Computed values

formula & space group & system & theory & remark & result & observed \\
\hline
hcp nickel & P6₃/mmc, No. 194 & (0001) surface plane, d_slab = 4.0 Å & LDA & - & mean nearest-neighbour distance 2.383 angstrom; geometric slab thickness excluding atomic radii 1.931 angstrom; minimum interatomic distance 2.383 angstrom & - \\
CsCl-type ScRh & - & Rh(Sc)[0] center, supercell of 32 atoms, under rhodium-rich conditions & LDA & doubtful: it includes the strain energy of another functional's geometry & formation enthalpy 0.55 eV & - \\
intermetallic Mg₅Al₃ & Amm2, No. 38 & - & PBEsol & - & average volume per atom 19.7 Å^3/atom & - \\
Mo3Al2C & P4132 & - & LDA & - & N(E) within ~0.4 eV of EF 0.662 states/eV per atom & - \\
TiGeSi & C2/c, No. 15 & (001) surface plane, d_slab = 4.4 Å & PBE & - & electron work function 3.86 eV & - \\
2H-WTe2 & P63/mmc & sheet, 1 layer & r²SCAN+rVV10 & - & computed band gap 1.10 eV & WTe2 (6-layer polytype, Pmn21): band gap = 0.03 eV (film, doped, 2 layers, 10 K, ARPES) \\
indium triphosphide & R3̄m, No. 166 & v(In)[0] center, calculated in a cell of 32 atoms & PBE+D3(BJ) & - & N(E) within ~0.4 eV of EF 0.297 states/eV per atom & - \\
ordered GaP₀.₂₅As₀.₂₅Sb₀.₅ & P3m1, No. 156 & As(Sb)[0] center (site 2 of 2), 32-atom supercell, referenced to the pure elements & PBEsol & - & formation enthalpy -0.46 eV & - \\
ordered Sn₀.₂Ge₀.₂Si₀.₆ & R3m, No. 160 & Sb(Si) center (site 2 of 6), 1/18 substitution & PET-OMat-S (machine-learned potential) & - & substitutional energy 0.56 eV & - \\
intermetallic AuPdSn₂ & P3̄m1, No. 164 & (112̄0) surface plane, d_slab = 8.5 Å & PBEsol & - & N(E) within ~0.2 eV of EF 0.643 states/eV per atom & - \\
VReB4 & P-6m2 & (11-20) surface, 5.7 Å film & PBEsol & - & N(E) within ~0.2 eV of EF 0.560 states/eV per atom & - \\
TiPBr & - & P(Ti)[0] center in a sheet, calculated in a cell of 36 atoms & r2SCAN & - & total spin moment per cell 1 Bohr magnetons; largest atomic spin magnetic moment 0.087 Bohr magnetons & - \\
Zr2TiSi3O12 & P2 & - & PBE+U & - & average volume per atom 16.5 Å^3/atom & - \\
ordered In₀.₁Ga₀.₇Al₀.₂As & Pm, No. 6 & - & PBE & - & theoretical density 4.815 g cm⁻³; mean nearest-neighbour distance 2.489 angstrom; lattice parameter a 7.082 angstrom; cell length b 4.104 angstrom; c lattice constant 16.85 angstrom; angle between the a and c axes of the conventional cell 97.99 ° & - \\
rhombohedral lithium metaniobate & R3c, No. 161 & Ta(Nb) center, 1/8 substitution & PBE & - & computed largest Eg near the Fermi energy 3.514 eV; computed E_LUMO − E_HOMO 3.514 eV & undoped LiNbO3 (R3c): band gap = 4.09 eV (UV absorption edge) \\
Ir3Rh & I4/mmm & (100) surface, 3.8 Å film & PBEsol & - & electron work function 5.67 eV & - \\
ordered Si₁.₅Ge₀.₅N₂O & P1, No. 1 & - & LDA & doubtful: it includes the strain energy of another functional's geometry & ΔH_mix relative to Ge₂N₂O (Cmc21) and Si₂N₂O (Cmc21) -0.051 meV per atom & - \\
PdAsSe & P2₁3, No. 198 & (110) surface plane, d_slab = 8.6 Å & r2SCAN & - & mean nearest-neighbour distance 2.413 angstrom; geometric slab thickness excluding atomic radii 8.515 angstrom; minimum interatomic distance 2.336 angstrom & - \\
MgZnO2 & P3m1 & (11-20) surface, 6.5 Å film & r2SCAN & - & computed minimum direct band gap 2.750 eV & MgZnO2 (alloy, P63mc): band gap = 4.5 eV (film) \\
NbSSe & R3m, No. 160 & freestanding sheet, 3L & PBE+D3(BJ) & doubtful & electron work function 5.85 eV & - \\
Al₄SiO₈ & C2/m, No. 12 & v(Al)[0] center (4-fold site), calculated in a cell of 26 atoms & PBEsol & - & mean outward displacement of first-shell atoms from the defect site 0.149 angstrom; displacement d_max of the most displaced host atom 0.238 angstrom & - \\
Si₃C₂ & Cm, No. 8 & - & PBE & - & mean Si NN distance 1.984 angstrom & - \\
MgHgS2 & P4/mmm & (110) surface, 10.9 Å film & PBE & - & mean nearest-neighbour distance 2.637 angstrom; geometric slab thickness excluding atomic radii 8.527 angstrom; minimum interatomic distance 2.512 angstrom & - \\
ordered Mg₀.₂₅Zn₀.₇₅S & P3m1, No. 156 & v(S)[0] center (site 1 of 4), calculated in a cell of 32 atoms & PBE & - & mean outward displacement of first-shell atoms from the defect site -0.173 angstrom; displacement d_max of the most displaced host atom 0.881 angstrom & - \\
In3GaAl2Sb6 & Cm & - & PBEsol & - & lattice parameter a 14.86 angstrom; cell length b 4.484 angstrom; c lattice constant 12.65 angstrom; angle between the a and c axes of the conventional cell 115.2 ° & - \\
niobium molybdenum sulfide NbMoS₄ & Cm, No. 8 & - & rVV10 & - & N(E) within ~0.4 eV of EF 0.548 states/eV per atom & - \\
Cd2HgCl6 & C2/m & - & HSE06@PBE & - & computed minimum direct band gap 4.022 eV & - \\
Li2N2SO5 & C2 & - & LDA & doubtful & direction-averaged hole mass mh (harmonic mean) 1.555 m_e & - \\
niobium titanium nitride NbTiN₂ & P4/mmm, No. 123 & - & revPBE & - & N(E) within ~0.4 eV of EF 0.447 states/eV per atom & - \\
boron nitride & P6̄m2, No. 187 & freestanding sheet, 3L & LDA & - & electron affinity χ 1.82 eV & BN (cubic, F-43m): electron affinity = -0.3 eV \\
ordered Hf₀.₅Zr₀.₅O₂ & P2₁/m, No. 11 & (010) surface plane, d_slab = 7.1 Å & LDA & doubtful: it includes the strain energy of another functional's geometry & specific surface energy 1.50 J/m^2 & - \\
zincblende cadmium(II) selenide & F4̄3m, No. 216 & (110) surface plane, d_slab = 6.6 Å & r2SCAN & - & mean nearest-neighbour distance 2.604 angstrom; geometric slab thickness excluding atomic radii 4.647 angstrom; minimum interatomic distance 2.585 angstrom & - \\